Ga4PAs3 (space group Cm), C_As defect (site 6 of 6), substituted fraction x = 1/12
functional: HSE
computed widest gap in the density of states around E_F: 1.350 eV
computed E_gap (HOMO-LUMO): 0.000 eV
measured: Ga4PAs3 (alloy, F-43m): band gap = 1.72 eV (film, photoluminescence)

Pt2Pd (space group I4/mmm), (1 1 0) surface, t_film = 7.8 Å
functional: r²SCAN
WF: 5.46 eV